formula  symmetry  case  theory  remark  result  lab value
ilmenite-type magnesium metatitanate  -  (11-20) plane strained biaxially by +3%  PBEsol  -  volume 11 Å³/atom  unstrained MgTiO3 (R-3): volume = 10.25 Å³/atom (diffraction)
cubic Mg$_2$AgSb  Fm-3m, #225  -  LDA  -  longitudinal speed of sound in a polycrystal 4.030 km/s; transverse speed of sound in a polycrystal 1.993 km/s; elastic Debye temperature 245.0 K  -
Zn4OTe3  P-43m  -1.5% biaxial strain in the (001) plane  optB88-vdW  doubtful  density of states within about 0.2 eV of the Fermi level 0.220 states/eV per atom  -
Sc2Au3Zn  P-3m1  -  PBEsol  without LO-TO splitting  highest zone-center phonon frequency 236 cm-1  -